{"compound": "SnCa₂O₄", "space_group": "Pbam, No. 55", "system": "biaxial ε∥ = +3%, (010) plane", "method": "rigid-ion Morse (force field)", "atomic volume [A^3/atom]": 14, "experimental value": "unstrained SnCa2O4 (Pbam): volume 13.02 Å³/atom (diffraction)"}
{"compound": "Ba2Cd4InSi3", "space_group": "P-4m2", "method": "HISS", "atomic volume [A^3/atom]": 25}
{"compound": "CdZnGeO4", "space_group": "P2/m", "method": "MACE-MPA-0 (machine-learned potential)", "atomic volume [A^3/atom]": 11}
{"compound": "AlHfN", "space_group": "P4/nmm, No. 129", "method": "r2SCAN", "atomic volume [A^3/atom]": 13}
{"compound": "MnFe3PtNi", "space_group": "Pm", "method": "PBEsol", "atomic volume [A^3/atom]": 12}
{"compound": "HgCdBeSe₃", "space_group": "Cm, No. 8", "method": "r2SCAN", "atomic volume [A^3/atom]": 25}
{"compound": "ZrTeHI", "space_group": "R3m", "method": "r²SCAN+rVV10+SOC", "atomic volume [A^3/atom]": 23}
{"compound": "PtSnS₄", "space_group": "I4₁md, No. 109", "method": "PBEsol", "atomic volume [A^3/atom]": 21}
{"compound": "Ga₂Cu₃Ni₃", "space_group": "Pmmm, No. 47", "system": "biaxial ε∥ = -3%, (010) plane", "method": "PBEsol", "atomic volume [A^3/atom]": 11}
{"compound": "ilmenite-type ZnSnO3", "space_group": "R-3", "system": "+1% uniaxial strain along [0001]", "method": "r2SCAN", "atomic volume [A^3/atom]": 12}
{"compound": "SnCdCu₂Se₄", "space_group": "Ama2, No. 40", "method": "PET-OMAD-S (machine-learned potential)", "atomic volume [A^3/atom]": 24, "experimental value": "SnCdCu2Se4 (I-42m): volume 24.26 Å³/atom (diffraction)"}
{"compound": "MoHfZr₄N₆", "space_group": "C2/m, No. 12", "method": "HSE06", "atomic volume [A^3/atom]": 13}
{"compound": "Pd₂ZrMg", "space_group": "P6₃/mmc, No. 194", "method": "PET-OMAD-S (machine-learned potential)", "atomic volume [A^3/atom]": 18}
{"compound": "HgPbTe2", "space_group": "P-4m2", "method": "r²SCAN+rVV10", "atomic volume [A^3/atom]": 41}
{"compound": "In₅NSb₄", "space_group": "R3m, No. 160", "method": "AM05", "atomic volume [A^3/atom]": 31}
{"compound": "Ta2CrOs", "space_group": "P4/mmm", "method": "OFR2", "atomic volume [A^3/atom]": 15}
{"compound": "TaTi₄C₅", "space_group": "I4/m, No. 87", "system": "at a pressure of 10 GPa", "method": "LDA", "atomic volume [A^3/atom]": 10}
{"compound": "InGa7Te2Se6", "space_group": "P3m1", "system": "at 6 GPa", "method": "r²SCAN+D3(BJ)", "atomic volume [A^3/atom]": 23}
{"compound": "Zr₃Te₂Se", "space_group": "R32, No. 155", "method": "PBEsol", "atomic volume [A^3/atom]": 22}
{"compound": "MgBa₅", "space_group": "P6̄2m, No. 189", "method": "PET-OMat-S (machine-learned potential)", "atomic volume [A^3/atom]": 54}
{"compound": "Hg2Zn5Se2Te5", "space_group": "R3m", "method": "PET-OMat-S (machine-learned potential)", "atomic volume [A^3/atom]": 30}
{"compound": "GaIn₃As₄", "space_group": "Amm2, No. 38", "system": "biaxial ε∥ = +3%, (001) plane", "method": "PBEsol", "atomic volume [A^3/atom]": 29}
{"compound": "L12 GaFe₃", "system": "ε_[111] = +1.5%, uniaxial", "method": "LDA", "atomic volume [A^3/atom]": 11, "experimental value": "unstrained GaFe3 (Pm-3m): volume 12.45 Å³/atom (diffraction)"}
{"compound": "Sn₅Ge₁₀Pb", "space_group": "P3m1, No. 156", "system": "biaxial ε∥ = +1%, (0001) plane", "method": "PET-OMat-S (machine-learned potential)", "atomic volume [A^3/atom]": 29}
{"compound": "C₂H₃P", "space_group": "Cmc2₁, No. 36", "system": "at a pressure of 1.5 GPa", "method": "r²SCAN+rVV10", "atomic volume [A^3/atom]": 11}
{"compound": "anatase TiO₂", "system": "biaxial ε∥ = -2%, (001) plane", "method": "PET-OMat-S (machine-learned potential)", "atomic volume [A^3/atom]": 12, "experimental value": "unstrained TiO2 (I41/amd): volume 12.01 Å³/atom (diffraction)"}
{"compound": "Ga₂Al₄AsBi₅", "space_group": "P3m1, No. 156", "method": "MS1", "atomic volume [A^3/atom]": 31}
{"compound": "SrBa₂In₃AsSb₂", "space_group": "Amm2, No. 38", "method": "r2SCAN", "remark": "doubtful", "atomic volume [A^3/atom]": 34}
{"compound": "Ir₃Ti₂Sc₂", "space_group": "R3̄m, No. 166", "system": "ε_[11̄00] = -1.5%, uniaxial", "method": "PET-MAD-S 1.6 (machine-learned potential)", "atomic volume [A^3/atom]": 17}
{"compound": "Ni₂CuIO₆", "space_group": "R3, No. 146", "method": "PET-OMat-S (machine-learned potential)", "atomic volume [A^3/atom]": 11}
{"compound": "YC₁₂", "space_group": "Fm3̄m, No. 225", "method": "PET-MAD-S 1.6 (machine-learned potential)", "atomic volume [A^3/atom]": 7}
{"compound": "Ni₄Pd₄Fe", "space_group": "C2/m, No. 12", "system": "biaxial ε∥ = +1%, (100) plane", "method": "r2SCAN", "atomic volume [A^3/atom]": 13}